Computed values

| crystal | symmetry | system | functional | remark | result | measured |
|---|---|---|---|---|---|---|
| CsP<sub>4</sub>F<sub>13</sub> | I-4, #82 | -1.5% uniaxial strain along [001] | HSE06@PBE | - | calculated band gap 6.26 eV | - |
| NaLiCl2 | P4/mmm | - | LDA | - | volume 18.3 Å³ per atom | - |
| GeTi<sub>3</sub>O<sub>8</sub> | R3m, #160 | +1.2% biaxial strain in the (0001) plane | GFN1-xTB (tight binding) | doubtful | hole mass (harmonic mean over directions) 2.393 m_e | - |
| Pb2ZrTiO6 | P4/mmm | - | r2SCAN | - | volume 13.3 Å³ per atom | - |
| GaAl<sub>5</sub>As<sub>6</sub> | Pmm2, #25 | +1% uniaxial strain along [010] | LDA | - | calculated band gap 1.28 eV | - |
| TlBi | Pm-3m, #221 | at 0.5 GPa | r2SCAN | - | volume 30.6 Å³ per atom | - |
| Ga5SbSe2Te7 | P3m1 | - | LDA | - | density of states within about 0.4 eV of the Fermi level 0.399 states/eV per atom | - |
| SiC<sub>4</sub> | R3m, #160 | +1% biaxial strain in the (0001) plane | PBE | - | lattice constant a 2.805 Å; lattice constant c 34.12 Å; density 3.264 g/cm³; mean distance to the nearest neighbour 1.622 Å; shortest distance from C to its first shell of neighbours 1.527 Å; longest distance from C to its first shell of neighbours 1.858 Å | - |
| CuMnSe<sub>2</sub> | R-3m, #166 | - | PBE | - | formation energy -0.26 eV per atom | - |
| orthorhombic tridymite (SiO<sub>2</sub>) | C222<sub>1</sub>, #20 | +3% biaxial strain in the (100) plane | PBE | - | longest distance from Si to its first shell of neighbours 1.630 Å | - |
| zinc-blende AlAs | F-43m | +0.5% biaxial strain in the (001) plane | WC | - | lowest optical phonon at the zone centre (negative if imaginary) 351.2 cm⁻¹ | - |
| Ba<sub>2</sub>HgZnO<sub>4</sub> | P4/mmm, #123 | +2% biaxial strain in the (001) plane | PBE+D3 | - | volume 19.4 Å³ per atom | - |
| vacancy-ordered double perovskite Cs<sub>2</sub>TeCl<sub>6</sub> | Fm-3m, #225 | - | PBEsol | - | volume 31.3 Å³ per atom | volume 31.69 Å³/atom (diffraction) |
| NaCl-type SnTe | - | at 1.5 GPa | PW91 | - | calculated band gap 0.00 eV | SnTe (NaCl type, Fm-3m) at ambient pressure: band gap 0.18 eV (300 K) |
| AgCrSeTe | R3m | - | MS2 | - | electron effective mass 0.57 electron masses | - |
| AgLiClBr | P3m1 | - | r2SCAN | - | calculated smallest direct gap 2.532 eV | - |
| CuCoF<sub>5</sub> | Pnma, #62 | - | PBE+U | - | magnetic moment 0.00 μB per atom | - |
| Ba<sub>2</sub>ZnN<sub>2</sub> | I4/mmm, #139 | -2% biaxial strain in the (100) plane | LDA | - | energy relative to the unstrained cell 6.913 meV/atom; mean in-plane stress, positive in tension -2.649 GPa | - |
| Sn<sub>4</sub>Ge<sub>4</sub>Te<sub>9</sub>S<sub>3</sub> | P1, #1 | -4.5% uniaxial strain along [100], other dimensions held | HSE06@PBE | - | calculated smallest direct gap 0.753 eV | - |
| NaAgClBr | R3m, #160 | +3% biaxial strain in the (0001) plane, other dimensions held | MACE-MPA-0 (machine-learned potential) | without LO-TO splitting | highest zone-center phonon 139 cm⁻¹ | - |
| GeSiO<sub>4</sub> | I-4m2, #119 | - | rigid-ion Morse (force field) | without LO-TO splitting | highest zone-center phonon 880 cm⁻¹ | - |
| TaWCo6 | P-6m2 | - | PET-OMat-S (machine-learned potential) | - | lowest optical phonon at the zone centre (negative if imaginary) 98.95 cm⁻¹ | - |
| NaLiNbSe<sub>2</sub> | P3m1, #156 | - | PBE+D3(BJ) | - | density of states within about 0.2 eV of the Fermi level 0.403 states/eV per atom | - |
| Na<sub>3</sub>As | Fm-3m, #225 | -1% uniaxial strain along [110] | PBEsol | without LO-TO splitting | highest zone-center phonon 182 cm⁻¹ | - |
| K<sub>2</sub>TaCl<sub>6</sub> | Fm-3m, #225 | at 1 GPa | PBEsol | - | density of states within about 0.2 eV of the Fermi level 0.731 states/eV per atom | - |
| In<sub>2</sub>GaAlO<sub>6</sub> | P-6m2, #187 | -2% biaxial strain in the (11-20) plane | MACE-MPA-0 (machine-learned potential) | - | volume 11.4 Å³ per atom | - |
| Sc<sub>2</sub>Ge<sub>2</sub>Se<sub>2</sub>S<sub>3</sub> | P3m1, #156 | - | LDA | doubtful: it includes the strain energy of another functional's geometry | formation energy -1.14 eV per atom | - |
| wurtzite GaN | P6<sub>3</sub>mc, #186 | - | WC | - | calculated smallest direct gap 1.808 eV | band gap 3.4 eV (wurtzite, at Γ) |
| HfNbN2 | P-6m2 | +0.5% biaxial strain in the (0001) plane | PBE | - | volume 11.3 Å³ per atom | - |
| alpha-BiB3O6 | C2 | - | HSE06 | - | calculated smallest direct gap 5.722 eV | - |
| SrCaCd<sub>4</sub>Sb<sub>4</sub> | P-3m1, #164 | +0.5% biaxial strain in the (0001) plane | PBEsol | - | lattice constant a 4.697 Å; lattice constant c 15.17 Å; density 6.100 g/cm³; mean distance to the nearest neighbour 2.954 Å; shortest distance from Ca to its first shell of neighbours 3.226 Å; longest distance from Ca to its first shell of neighbours 3.226 Å | - |
| delta-NbN | - | - | PBE | - | density of states within about 0.2 eV of the Fermi level 0.480 states/eV per atom | - |